First-principles data

* vacancy-ordered double perovskite cesium hexaiodoplatinate, +2.4% (001) biaxial strain: r²SCAN calculated band gap 0.7 eV [experiment: unstrained Cs2PtI6 (Fm-3m): optical gap 1.3 eV (powder, UV-vis-NIR with integrating sphere)]
* trigonal CdHfSb$_2$ (P3m1, trigonal): MACE-MPA-0 (machine-learned potential) (remark: without LO-TO splitting) highest zone-center phonon 145 cm-1
* tetragonal Ba$_3$ZrTi$_2$Se$_9$ (P4mm, tetragonal), +1.2% (100) biaxial strain: GGA-PBE calculated band gap 0.0 eV
* rhombohedral PtAl (R-3m, rhombohedral): TPSS volume 15 Å³/atom
* scacchite (manganese dichloride): HSE (remark: not the ground state) largest spin moment on one atom 4.493 μB
* trigonal MoRu$_2$Ir$_2$Al$_4$ (P3m1, trigonal): PET-OMat-S (machine-learned potential) formation energy -0.2 eV/atom
* monoclinic VMoCl$_4$ (P2/m, monoclinic): DFT-LDA (remark: doubtful) magnetic moment 0.2 μB/atom
* trigonal YScAlN$_3$ (P3m1, trigonal), ε_[1-100] = +1.6%, uniaxial: r2SCANh calculated band gap 1.4 eV
* HfVO4 (Pmn21): revTPSS (remark: doubtful: it includes the strain energy of another functional's geometry) energy relative to the I-4m2 structure -10.67 meV/atom
* KIF4 (I4/mcm): r²SCAN volume 19 Å³/atom
* VHf2Se6 (P-3m1): GGA-PBEsol magnetic moment 0.1 μB/atom
* tetragonal CsRbClI (P4mm, tetragonal), -1.2% (001) biaxial strain: MACE-MPA-0 (machine-learned potential) energy relative to the unstrained cell 0.940 meV/atom, mean in-plane stress, positive in tension -0.278 GPa
* In2GaAlAs2P2 (Pmm2), +1.5% shear strain between [100] and [010]: HSE06@PBE calculated band gap 1.6 eV
* hexagonal mercuric selenide (P6$_3$/mmc, hexagonal): DFT-LDA density of states within about 0.2 eV of the Fermi level 0.343 states/eV per atom, mean Fermi velocity 5.388 10⁵ m/s, shear modulus (Hill average) 3.15 GPa, Young's modulus (Hill average) 9.32 GPa, Poisson's ratio (Hill average) 0.479 [experiment: HgSe (F-43m): shear modulus 14.8 GPa (isotropic average of measured elastic constants), Poisson's ratio 0.361 (isotropic average of measured elastic constants)]
* orthorhombic AlGaPAs (Pmc2$_1$, orthorhombic), shear strain of +3.6% between the [001] and [010] directions: GGA-PBEsol mean distance to the nearest neighbour 2.385 Å, shortest distance from As to its first shell of neighbours 2.433 Å, longest distance from As to its first shell of neighbours 2.455 Å
* Nb2CN (Pm), -3% biaxial strain in the (100) plane: r2SCAN+D3(BJ) density of states within about 0.4 eV of the Fermi level 0.355 states/eV per atom, energy relative to the unstrained cell 37.38 meV/atom, mean in-plane stress, positive in tension -19.08 GPa
* trigonal FeCoPd (P3m1, trigonal), uniaxial strain ∥ [0001]: +2%, transverse dimensions constant: GGA-PBEsol mean distance to the nearest neighbour 2.512 Å, shortest distance from Fe to its first shell of neighbours 2.452 Å, longest distance from Fe to its first shell of neighbours 2.655 Å
* monoclinic SnGe$_2$SiO$_8$ (P2/m, monoclinic), +1% (001) biaxial strain: HSE06@PBE calculated band gap 3.5 eV
* rhombohedral iron sesquisulfide (R-3c, rhombohedral), +1.6% (0001) biaxial strain: GGA-PBE mean in-plane stress, positive in tension 4.317 GPa
* Cu2InAlO4 (P2/m): r²SCAN calculated band gap 1.4 eV
* tetragonal Ti$_2$NbCN$_2$ (I4mm, tetragonal): PET-OMat-S (machine-learned potential) formation energy -1.3 eV/atom
* monoclinic ordered Mg$_{0.25}$Zn$_{0.75}$S (Cm, monoclinic): HSEsol calculated smallest direct gap 3.509 eV [experiment: Mg0.25Zn0.75S (alloy, P63mc): band gap 3.95 eV (film, 300 K, optical transmission)]
* tetragonal Ga$_2$AlAs$_3$ (P-4m2, tetragonal), +4.5% (110) biaxial strain: GGA-PBEsol volume 24 Å³/atom
* trigonal Ba$_2$NF (P-3m1, trigonal), +3% (0001) biaxial strain: GGA-PBE (remark: without LO-TO splitting) highest zone-center phonon 385 cm-1